We ran r2SCAN on Ti3Si (Pm-3n, no. 223) and found that its volume is 16 A^3/atom.
We ran r2SCAN on Hg4ZnSe2Te3 (Imm2) and found that its volume is 32 A^3/atom.
We ran PBEsol on InSn3 (I4/mmm, no. 139) and found that its volume is 26 A^3/atom.
We ran PBEsol on Lu3NiPd2Pb3 (P-6) and found that its volume is 21 A^3/atom.
When TaNb5 (F-43m) is calculated with PBEsol, the volume is 18 A^3/atom.
We ran r2SCAN on W4Ru6NiPt (P1, no. 1) and found that its volume is 14 A^3/atom.
When Ag6Al (R-3, no. 148) is calculated with r2SCAN, the volume is 17 A^3/atom.
We ran r2SCAN on LiRuO3 (P21/m, no. 11) and found that its volume is 12 A^3/atom.
We ran PBEsol on SrAg2GeS4 (I222) and found that its volume is 22 A^3/atom.
When Hf3Zn2In (P4/mmm) is calculated with r2SCAN+rVV10, the volume is 19 A^3/atom.
We ran r2SCAN+D3(BJ) on Ti2NbSn (Ama2, no. 40) and found that its volume is 18 A^3/atom.
When Sc2AlNbO7 (Cm, no. 8) is calculated with r2SCAN, the volume is 13 A^3/atom.
We ran PBEsol on Ca4GeTe2S3 (C2, no. 5) and found that its volume is 26 A^3/atom.
When Ag2HgSiS3Se (Cm, no. 8) is calculated with PBEsol, the volume is 22 A^3/atom.
We ran r2SCAN on ordered Hf0.25Zr0.75O2 (P422, no. 89) and found that its volume is 11 A^3/atom.
When nadorite (PbSbO2Cl) is calculated with HSE06, the volume is 19 A^3/atom. Experiment gives it a volume of 18.69 Å³/atom (diffraction).
When Mo3Al8 (C2/m) is calculated with PBEsol, the volume is 15 A^3/atom.
When Pd6Al (R-3, no. 148) is calculated with EAM (force field), the volume is 15 A^3/atom.
When Hf2Ti4In3 (C2/m, no. 12) is calculated with r2SCAN, the volume is 20 A^3/atom.
We ran r2SCAN on Ag2TeS3 (Cc) and found that its volume is 24 A^3/atom. Experiment gives it a volume of 22.90 Å³/atom (diffraction).
When perovskite Ti3AlC is calculated with r2SCAN-L, the volume is 14 A^3/atom.
We ran PBEsol on wurtzite-stannite Ag2ZnGeS4 and found that its volume is 21 A^3/atom.
We ran MACE-MPA-0 (machine-learned potential) on Mn2Ni10AlGa3 (Amm2, no. 38) and found that its volume is 12 A^3/atom.
We ran PBEsol on MgScCu2 (P63/mmc) and found that its volume is 16 A^3/atom.